| Compound | Space group | System | Functional | Volume [Å³/atom] | experiment |
|---|---|---|---|---|---|
| Sr2AgSb | No. 166 | - | DFT (PBEsol) | 29.9 | - |
| ScAgTe2 | No. 164 | - | BEEF-vdW | 27.5 | - |
| AgAlSe2 | P3m1 | -1% biaxial strain in the (0001) plane | DFT (r2SCAN) | 21.1 | unstrained AgAlSe2 (I-42d): volume = 23.83 Å³/atom (diffraction) |
| LaYCN2O2 | No. 156 | - | vdW-DF-cx | 15.2 | - |
| platinum ditelluride | No. 164 | - | DFT (r2SCAN) | 26.1 | volume = 24.43 Å³/atom (diffraction) |
| Ca2Ag3In | No. 8 | - | PET-OMat-S (machine-learned potential) | 24.7 | - |
| Si7C | No. 6 | - | optB88-vdW | 17.6 | - |
| CuSnBi | No. 186 | at 2 GPa | DFT (r2SCAN) | 23.9 | - |
| NbWRu6Si4 | No. 139 | at 2 GPa | HISS | 12.8 | - |
| Ba2PdCuSb2 | No. 187 | - | PET-OMAD-S (machine-learned potential) | 28.7 | - |
| Ba2Ca2SiGeO8 | No. 6 | - | MACE-MPA-0 (machine-learned potential) | 16.4 | - |
| K2Li2ThO4 | No. 12 | -0.75% biaxial strain in the (001) plane | DFT (r2SCAN) | 15.7 | - |
| 211 MAX phase vanadium aluminium carbide | - | -3% uniaxial strain along [11-20] | SOGGA | 11.4 | - |
| Y2Ni2Ga | No. 71 | - | SevenNet-l3i5 (machine-learned potential) | 18.8 | - |
| MgV2O2F8 | No. 12 | - | rVV10 | 14.3 | - |
| SrMgAl4 | No. 191 | -2% uniaxial strain along [11-20] | HISS | 22.2 | - |
| NiAgIn4 | P4/mmm | at 3 GPa | AM05 | 20.5 | - |
| CuIn2AsTe2 | No. 119 | - | LDA+SOC | 28.2 | - |
| In5AlN6 | P-4m2 | - | DFT (r2SCAN) | 14.6 | - |
| CaZnGe2 | R-3m | - | hybrid DFT (HSE06) | 21.9 | - |
| luzonite Ga3AlAs4 | P-43m | - | GFN1-xTB (tight binding) | 23.4 | - |
| InAl4SbAs4 | Imm2 | +1.5% biaxial strain in the (001) plane | PET-OMat-S (machine-learned potential) | 26.3 | - |
| Tl3TeBr | C2/m | +1.5% biaxial strain in the (100) plane | DFT (PBEsol) | 34.8 | - |
| NbSiAs | No. 129 | -1% biaxial strain in the (110) plane | MACE-MPA-0 (machine-learned potential) | 16.2 | unstrained NbSiAs (P4/nmm): volume = 16.04 Å³/atom (diffraction) |